DFT results

r2SCAN+rVV10 run on tetragonal AlCo₂Ta₂ (space group P4/mbm) finished: calculated E_gap = 0.00 eV
HSE06 run on orthorhombic AlRu₅W₂ (space group Amm2) finished: calculated E_gap = 0.00 eV
PET-OMat-S (machine-learned potential) run on keatite (O₂Si), uniaxial [110] strain of -4.5% finished: mean atomic volume = 14.5 Å³/atom; vs expt.: unstrained O2Si (P43212): volume = 13.22 Å³/atom (293 K, diffraction)
PBEsol run on Pd5AuBi4 (space group Immm) finished: mean atomic volume = 20.7 Å³/atom
r2SCAN+D3(BJ) run on HP1-S₂Si finished: m_e* = 0.56 mₑ
LC-ωPBE run on diamond cubic Si (space group Fd3̄m) (remark: doubtful: it includes the strain energy of another functional's geometry) finished: relative total energy (P43212 phase taken as zero) = -232.1 meV per atom
PBEsol run on rhombohedral K₃MgP₂Rb (space group R3m), at the lattice parameters of K₃RbCdP₂ finished: hole eff. mass (directional harmonic avg.) = 2.243 mₑ
rVV10 run on C18H12F4 (space group P-1), -1% uniaxial strain along [010] (remark: doubtful) finished: hole eff. mass (directional harmonic avg.) = 0.598 mₑ
vdW-DF2 run on rhombohedral Cl₂FLa (space group R3m) finished: hole eff. mass (directional harmonic avg.) = 1.169 mₑ
r2SCAN run on tetragonal Br₂Cl₄CsNbRb (space group I4̄m2), uniaxial [001] strain of -1.5% finished: average Poisson strain = 0.517 %
PBEsol run on stannite Cu₂S₄SnZn, uniaxial [110] strain of +2.25% finished: mean atomic volume = 19.6 Å³/atom; vs expt.: unstrained Cu2S4SnZn (I-4): volume = 20.02 Å³/atom (293 K, diffraction)
rigid-ion Morse (force field) run on rhombohedral Al₂O₆SnZn (space group R3), R3 ordered phase, 77% dissimilar pairs finished: mean atomic volume = 9.7 Å³/atom
r2SCAN run on orthorhombic Br₃CaIn (space group Pnma) finished: formation energy = -1.80 eV per atom
PBEsol run on orthorhombic Ba₄CoCuSi₆ (space group Fmm2) finished: total magnetic moment per atom = 0.09 μ_B/atom
GAM run on rhombohedral Cl₆FeTl (space group R3̄), parallel spin configuration finished: total magnetic moment per atom = 0.62 μ_B/atom
vdW-DF-C09 run on orthorhombic CsHgSe₃Y (space group Cmcm), ε = +1.5% along [010], all other strain components zero finished: hole eff. mass (directional harmonic avg.) = 0.438 mₑ